Computed values

Within WC, a (1 1 0) slab of Ca4ZnAl (No. 123) (slab thickness = 7.8 Å) (remark: doubtful: it includes the strain energy of another functional's geometry) is found to have a surface energy of 0.68 J/m².

La3B4 (Immm) was studied in HISS, where its density of states within about 0.4 eV of the Fermi level equals 0.518 states/eV per atom.

Within DFT (PBEsol), Bi substituting for Mn in MnZn2WO6 (R3) (1 in 4) (remark: not the ground state; doubtful: the moment doesn't fit the electron count, so bands are partly filled on this k-mesh) is found to have a net spin moment of the cell of 14.15 μB and a largest spin moment on one atom of 4.038 μB.

Within HSE06 hybrid DFT, a neutral Al vacancy defect (10-fold site) in SrAl (No. 63) (supercell of 32 atoms, under aluminum-rich conditions) (remark: doubtful: it includes the strain energy of another functional's geometry) is found to have a defect formation energy of 1.13 eV.

In experiments on CaZn2Sb2 (P-3m1), the band gap is 0.26 eV (polycrystal, thermal gap from the Seebeck maximum). Within DFT (PBEsol), CaZn2Sb2 (No. 38) is found to have a calculated band gap of 0.00 eV.

A (11-20) slab of SrCaNI (No. 166) (slab thickness = 3.9 Å) was studied in HSE06 hybrid DFT, where its calculated smallest direct gap equals 1.997 eV.

Pb at the Ag position in Ag2HgSnSe2Te2 (No. 5) (1/8 substitution) was studied in r2SCAN+SOC (remark: doubtful: it includes the strain energy of another functional's geometry), where its substitution energy equals 0.32 eV.

A (1 0 0) slab of Mg2Cd3S3Se2 (No. 44) (slab thickness = 6.2 Å) was studied in r2SCAN meta-GGA, where its calculated band gap equals 2.13 eV.

BaHCl (P4/nmm) was studied in PET-OMat-S (machine-learned potential), where its shear modulus (Hill average) equals 17.11 GPa, its Young's modulus (Hill average) equals 43.52 GPa, its elastic constant C11 equals 57.62 GPa, its elastic constant C12 equals 19.13 GPa, its elastic constant C13 equals 22.41 GPa and its elastic constant C33 equals 44.12 GPa.

PtSSe (No. 12) was studied in HSE12, where its calculated band gap equals 0.82 eV.

Zr2CoGe (No. 11) was studied in r2SCAN+rVV10, where its density of states within about 0.2 eV of the Fermi level equals 0.907 states/eV per atom.

Within r2SCAN meta-GGA, SnPbSi8Ge8C2 (No. 1) is found to have a bulk modulus of 85 GPa.